First-principles data

[LDA] Mn5Co3N2 in Pmm2, +3.6% shear strain between [010] and [100] (remark: doubtful): magnetic moment = 0.75 μB per atom
[SCAN] cubic PbTiO3 in Pm-3m, cubic, started as Pmmm: energy relative to the P4mm structure = 28.62 meV/atom
[GGA-PBEsol] HgZn2SeTe2 in P3m1, trigonal, at 6 GPa: lattice constant a = 4.145 Å, lattice constant c = 10.33 Å, density = 7.189 g/cm³, mean distance to the nearest neighbour = 2.514 Å, shortest distance from Hg to its first shell of neighbours = 2.551 Å, longest distance from Hg to its first shell of neighbours = 2.698 Å
[PET-MAD-S 1.6 (machine-learned potential)] GaB6As5Sb2 in R3m, rhombohedral: bulk modulus = 110 GPa
[r²SCAN] Ga3SbAs2 in P3m1: volume = 24.8 Å³ per atom
[GGA-PBEsol] LiFeS2O8 in C2/m, monoclinic, -0.75% biaxial strain in the (100) plane: volume = 11.4 Å³ per atom
[LDA] SnCdS2 in R-3m, rhombohedral, on the lattice of PbCdS2 (remark: doubtful: the gap is so narrow that the bands may be crossed or inverted): calculated band gap = 0.08 eV
[GLLB-SC] HgPNI2 in Amm2 (remark: doubtful: the k-points may have missed a band edge, or a crossing of bands): electron effective mass = 0.84 electron masses
[MACE-MPA-0 (machine-learned potential)] Al2GeSiO7 in Cm, monoclinic (remark: without LO-TO splitting): highest zone-center phonon = 1081 cm⁻¹
[PET-OMat-S (machine-learned potential)] YInN2 in R-3m, rhombohedral, on the lattice of ScInN2: bulk modulus = 253 GPa
[GGA-PBE] hexagonal WSi2 in P6222, -3% biaxial strain in the (0001) plane (remark: doubtful: the gap is so narrow that the bands may be inverted): electron effective mass = 0.35 electron masses
[LDA] ordered In0.5Al0.5Sb in R3m, rhombohedral: shear modulus (Hill average) = 26.95 GPa, Young's modulus (Hill average) = 68.74 GPa, elastic constant C11 = 91.47 GPa, elastic constant C12 = 33.02 GPa, elastic constant C13 = 28.18 GPa
[GGA-PBEsol] rhombohedral perovskite CsGeBr3, +1.5% shear strain between [0001] and [11-20] (remark: doubtful: the result may have an error that comes from the set-up or the analysis): electron effective mass = 0.12 electron masses
[GGA-PBEsol] D0a TaNi3, -3.6% uniaxial strain along [001]: volume = 11.7 Å³ per atom; vs experiment: unstrained TaNi3 (Pmmn): volume 12.34 Å³/atom (diffraction)
[GGA-PBEsol] GaBP2 in P-4m2, -2% biaxial strain in the (001) plane: lattice constant a = 3.403 Å, lattice constant c = 5.199 Å, density = 3.930 g/cm³, mean distance to the nearest neighbour = 2.082 Å, shortest distance from B to its first shell of neighbours = 2.016 Å, longest distance from B to its first shell of neighbours = 2.016 Å
[PBE+U] MnBiSbTe4, sheet, +3.6% biaxial strain in its plane: electron affinity = 4.53 eV
[PET-OMat-S (machine-learned potential)] Ag9InSn2 in P-6m2, hexagonal, +1.2% biaxial strain in the (11-20) plane: volume = 20.0 Å³ per atom
[GGA-PBE] Ni7Zn3Ga4 in R3, rhombohedral: largest spin moment on one atom = 0.000 μB
[GGA-PBEsol] ScAl3O6 in R3, rhombohedral: volume = 9.4 Å³ per atom
[HSE06@PBE] Cs3KAg2As2 in Pm: calculated band gap = 1.51 eV
[GGA-PBEsol] C15 ZrIr2: density = 15.91 g/cm³, mean distance to the nearest neighbour = 2.748 Å, lattice constant a = 7.350 Å, mean distance from the Zr site to its 16 nearest neighbours = 3.081 Å; vs experiment: a = 7.359 Å (C15)
[PET-MAD-S 1.6 (machine-learned potential)] TaSi4CGe4 in Cm, monoclinic: volume = 19.3 Å³ per atom
[GGA-PBE] Zr2SnPtSe8, sheet, -0.8% uniaxial strain along a shortest lattice vector: ionization energy = 5.34 eV
[LDA] ordered Hf0.5Zr0.5Se2 in Pc, monoclinic (remark: doubtful: it includes the strain energy of another functional's geometry): formation energy = -1.27 eV per atom
[PET-OMat-S (machine-learned potential)] ordered MgCu2S1.5Te1.5 in P3m1, trigonal: lowest optical phonon at the zone centre (negative if imaginary) = 19.14 cm⁻¹
[PET-MAD-S 1.6 (machine-learned potential)] Tl4C3 in R-3m, rhombohedral: shear modulus (Hill average) = 35.41 GPa, Young's modulus (Hill average) = 90.67 GPa, elastic constant C11 = 142.2 GPa, elastic constant C12 = 62.97 GPa, elastic constant C13 = 32.81 GPa, elastic constant C33 = 97.94 GPa
[PET-OMat-S (machine-learned potential)] Ir2Al9 in P2_1/c, monoclinic, -1.2% uniaxial strain along [001]: energy relative to the unstrained cell = 1.269 meV/atom, uniaxial stress, positive in tension = -2.100 GPa
[GGA-PBE] LaY4N5 in R-3m, rhombohedral, +2% biaxial strain in the (0001) plane: energy relative to the unstrained cell = 12.14 meV/atom, mean in-plane stress, positive in tension = 6.095 GPa
[PET-OMat-S (machine-learned potential)] MgRuO3 in R-3, rhombohedral (remark: without LO-TO splitting): highest zone-center phonon = 601 cm⁻¹
[optB88-vdW] TiO2 in P6_222, hexagonal, at 6 GPa: volume = 18.3 Å³ per atom; vs experiment: TiO2 (P42/mnm) at ambient pressure: volume 10.41 Å³/atom (diffraction)
[SevenNet-l3i5 (machine-learned potential)] Ba2BiPbS6 in C2/m, monoclinic: shear modulus (Hill average) = 8.25 GPa, Young's modulus (Hill average) = 23.41 GPa, Poisson's ratio (Hill average) = 0.418, longitudinal speed of sound in a polycrystal = 3.348 km/s, transverse speed of sound in a polycrystal = 1.255 km/s, elastic Debye temperature = 139.7 K
[RPBE] β-tin Si: volume = 15.5 Å³ per atom; vs experiment: Si (Fd-3m): volume 20.02 Å³/atom (298 K, diffraction)